Computed values

InTlCl₂ (space group R3̄m, No. 166) by DD-RSH-CAM with spin-orbit coupling => computed band gap 2.8 eV
yttrium metaborate (space group P6̄m2, No. 187) by hybrid DFT (HSE06) => computed band gap 5.9 eV
Ga₂CaSiO₆ (space group C2, No. 5) by DFT (r2SCAN) => computed band gap 4.1 eV
indium oxide hydroxide (space group Pmn2₁, No. 31) by DFT (r2SCAN) => computed band gap 2.5 eV [measured: optical gap = 3.7 eV (at an unstated temperature, by diffuse reflectance, on a powder)]
NbRu₂ScTe₂ (space group P4̄m2, No. 115) by DFT (r2SCAN) => computed band gap 0.5 eV
Mn₃GeSeS₃ (space group R3m, No. 160) by hybrid DFT (HSE06) => computed band gap 0.5 eV
Cd₆Au₇Ta₃ (space group P4/mmm, No. 123), spin-unpolarized by r2SCAN+rVV10 => computed band gap 0.0 eV
Ga₂ZnAsP₂H₃Se (space group Pm, No. 6) by hybrid DFT (HSE06) => computed band gap 2.5 eV
LiSb₅S₈ (space group P1̄, No. 2) by r2SCAN+rVV10 => computed band gap 1.4 eV
LiRhPd2Bi2 (space group P-3m1) by DFT-PBE => computed band gap 0.0 eV
ZnLa₂Si₃O₁₀ (space group P1̄, No. 2) by hybrid DFT (HSE06) => computed band gap 6.2 eV
indium monochloride (space group Cmcm, No. 63) by hybrid DFT (HSE06) => computed band gap 1.4 eV
CdKSb (space group Pnma, No. 62) by hybrid DFT (HSE06) => computed band gap 0.7 eV
KSnH3 (space group R3m) by r2SCAN+rVV10 => computed band gap 2.7 eV
SnSr₃S₄ (space group R3m, No. 160) by DFT (r2SCAN) => computed band gap 1.4 eV
SnCaTl₂Te₄ (space group I4̄2m, No. 121) by r2SCAN+rVV10 => computed band gap 0.7 eV
Hg2BOF3 (space group P21/m) by hybrid DFT (HSE06) => computed band gap 3.9 eV
BeWN2 (space group R3m) by DFT (r2SCAN) => computed band gap 1.4 eV
SnBiSbO₆ (space group P312, No. 149) by hybrid DFT (HSE06) => computed band gap 3.5 eV [measured: SnBiSbO6 (cubic pyrochlore, Fd-3m): band gap = 2.83 eV (powder, UV-vis diffuse reflectance)]
BaSrBi2 (space group Pmma) by DFT (r2SCAN) => computed band gap 0.0 eV
LiYAg2P2 (space group P-3m1) by hybrid DFT (HSE06) => computed band gap 0.4 eV
BaPbW2O8 (space group I-4m2) by DFT (r2SCAN) => computed band gap 4.8 eV
Hg₃OI (space group C2/m, No. 12) by r2SCAN+rVV10 => computed band gap 0.2 eV
Ru₂NdSi₂ (space group I4/mmm, No. 139) by DFT (r2SCAN) (remark: 4f levels left out) => computed band gap 0.0 eV
InAl3(BO3)4 (space group R32) by DFT (r2SCAN) => computed band gap 3.7 eV
LaSbO₃ (space group I4mm, No. 107) by DFT (r2SCAN) => computed band gap 2.2 eV
TlZn₂BO₃Br₂ (space group R3, No. 146) by hybrid DFT (HSE06) => computed band gap 4.5 eV
Cu₅AgS₄ (space group P4̄, No. 81) by DFT (r2SCAN) => computed band gap 0.0 eV
Sc₂LuLaO₆ (space group P2₁/m, No. 11) by DFT (r2SCAN) => computed band gap 4.6 eV
K3MoO3F3 (space group R3) by DD-r2SCANH with spin-orbit coupling => computed band gap 8.2 eV
beta-Li3PO4 (space group Pmn21) by hybrid DFT (HSE06) => computed band gap 8.0 eV [measured: Li3PO4 (γ, Pnma): band gap = 8.0 eV (single crystal)]
RhTe₆Br₃ (space group R3̄c, No. 167) by G0W0 with spin-orbit coupling => computed band gap 1.5 eV